Q: What does PBE give for Na3H6TaO7 in R3?
A: The calculated E_g^dir is 4.644 eV.

Task: estimate the PBE result for HfSnO4 in F-43m.
Answer: calculated E_g^dir 3.674 eV

Task: estimate the LDA result for ScGe2TaO8 in I-4.
Answer: calculated E_g^dir 3.296 eV

Q: What does GW (G0W0@PBE) give for SiSe2 in I-42d?
A: The calculated E_g^dir is 3.349 eV.

Task: estimate the HSE06 result for LiBaH3 (lithium barium hydride) in Pm-3m.
Answer: calculated E_g^dir 3.498 eV

Task: estimate the GW (G0W0@PBE) result for fluorite-type strontium chloride (+2.25% shear strain between [110] and [001]).
Answer: calculated E_g^dir 7.876 eV
Measurements on unstrained SrCl2 (Fm-3m) find a band gap of 7.5 eV.

Task: estimate the HSE06+D4 result for a freestanding sheet of Bi2Te3 (bismuth telluride) (+2.25% biaxial strain in its plane).
Answer: calculated E_g^dir 1.675 eV

Q: What does RPBE give for Ba2YNbO6 in Fm-3m (-0.5% biaxial strain in the (111) plane)?
A: The calculated E_g^dir is 2.874 eV.
As measured, unstrained Ba2YNbO6 (Fm-3m) has a band gap of 3.8 eV (powder, diffuse reflectance).

Q: What does r2SCAN give for Ga2AlSbAs2 in I-4m2?
A: The calculated E_g^dir is 0.689 eV.

Task: estimate the GW (G0W0@PBEsol) result for wurtzite CdS in P63mc.
Answer: calculated E_g^dir 1.986 eV
When it is measured, the band gap is 2.4 eV (bulk).

Task: estimate the HSE06@PBE result for Sr2HfSnO6 in P4/mmm (at 1.5 GPa).
Answer: calculated E_g^dir 4.553 eV

Task: estimate the HSEsol result for GaAlBN3 in P3m1.
Answer: calculated E_g^dir 4.483 eV

Q: What does HSE06 give for a freestanding sheet of GeBi2Te4 (remark: doubtful)?
A: The calculated E_g^dir is 1.578 eV.

Task: estimate the HSE06 result for rutile SnO2 in P42/mnm.
Answer: calculated E_g^dir 2.271 eV
Experiment gives it a band gap of 3.62 eV (rutile, 298 K).

Q: What does HSEsol give for a freestanding sheet of TeMoO6?
A: The calculated E_g^dir is 1.127 eV.

Q: What does GW (G0W0@PBE) give for GaAlN2 in P3m1 (+2% uniaxial strain along [0001])?
A: The calculated E_g^dir is 4.081 eV.